## orthorhombic USeTe (space group Pnma)
DFT-PBEsol results
magnetic moment: 0.7 Bohr magnetons per atom
experimental value: saturation moment per atom = 0.54 μB (magnetisation)

## hexagonal Ru7Rh5 (space group P-6m2), Ag(Rh) center (next to 12 Rh), 20% Ag-doped
DFT-r2SCAN results
mean density of states in a window of roughly ±0.4 eV centred on EF: 0.966 states/eV per atom